Computed values

Experimentally, Sb2 U1 (P4/nmm) has an ordered moment of 1.9 μB (single crystal, for U, elastic neutron scattering). We ran rMS-RPBEl on tetragonal Sb2 U1 in #129 and found that its D(E) averaged from about 0.4 eV below to about 0.4 eV above EF is 2.093 states/eV per atom and its max. atomic spin moment ms is 1.906 μB.

Experimentally, Cd1 Se2 Zn1 (alloy, F-43m) has a band gap of 2.1 eV (experimental value quoted from Adachi's 2009 compilation). When trigonal Cd1 Se2 Zn1 in #156 is calculated with hybrid DFT (HSE06), the computed bandgap is 1.48 eV.

We ran PET-OMAD-S (machine-learned potential) on tetragonal Be1 Pb4 S3 Se2 in #139 and found that its V/N is 25.3 Å^3/atom.

When cubic Br3 K1 Yb1 in #221 is calculated with hybrid DFT (HSE06), the cell parameter a is 5.641 Å, the mass density is 4.180 g/cm³, the mean nearest-neighbour distance is 3.054 Å, the minimum first-shell distance around Yb is 2.821 Å and the maximum distance from Yb to its first-shell neighbors is 2.821 Å.

We ran DFT (r2SCAN) on cubic antiperovskite Sr3SnO (+3% shear deformation between [110] and [001]) (remark: doubtful: the gap is so narrow that the bands may be crossed or inverted) and found that its computed bandgap is 0.02 eV.

We ran TASK on trigonal Hg1 S1 Sn1 in #156 and found that its direction-averaged hole mass mh (harmonic mean) is 0.623 m₀.

When hexagonal C2 Se1 Sn4 Te1 in #187 is calculated with DFT (r2SCAN), the D(E) averaged from about 0.2 eV below to about 0.2 eV above EF is 0.379 states/eV per atom.

We ran GAM on trigonal Al2 Ca3 O9 Ti1 in #164 and found that its D(E) averaged from about 0.4 eV below to about 0.4 eV above EF is 0.493 states/eV per atom.

Experiment gives unstrained O8 P2 Zn3 (C2/c) a volume of 12.80 Å³/atom (diffraction). When triclinic O8 P2 Zn3 in #2 (-1.5% strain applied along the [010] axis) is calculated with hybrid DFT (HSE06), the V/N is 11.4 Å^3/atom.

We ran r2SCANh on monoclinic Cd1 In4 Se7 in #15 and found that its computed bandgap is 1.15 eV.

When trigonal Se1 Sn3 Te2 in #164 (+1% strain applied along the [0001] axis) is calculated with AM05, the V/N is 30.2 Å^3/atom.

When tetragonal Cu1 Mg1 Rh1 Zr1 in #111 is calculated with DFT (PBEsol), the bulk modulus is 124 GPa.

When triclinic Cl5 N2 P1 in #1 is calculated with DD-RSH-CAM, the computed direct band gap is 6.747 eV.

When Gd6CoTe2 in P-62m (-3% uniaxial strain along [0001], other dimensions held) is calculated with DFT (PBEsol), the mean nearest-neighbour distance is 2.959 Å, the minimum first-shell distance around Co is 2.721 Å and the maximum distance from Co to its first-shell neighbors is 2.721 Å.

When FeAu2In in Pmmm (+3% uniaxial strain along [100], other dimensions held) is calculated with DFT (PBEsol), the magnetic moment is 0.00 Bohr magnetons per atom.

When tetragonal Mn4 Ni1 Ta5 in #123 is calculated with PET-OMat-S (machine-learned potential), the Voigt–Reuss–Hill shear modulus is 83.58 GPa, the Young's modulus (Voigt–Reuss–Hill average) is 223.2 GPa, the elastic modulus C11 is 380.9 GPa, the elastic modulus C12 is 136.2 GPa, the elastic modulus C13 is 163.7 GPa and the elastic modulus C33 is 339.1 GPa.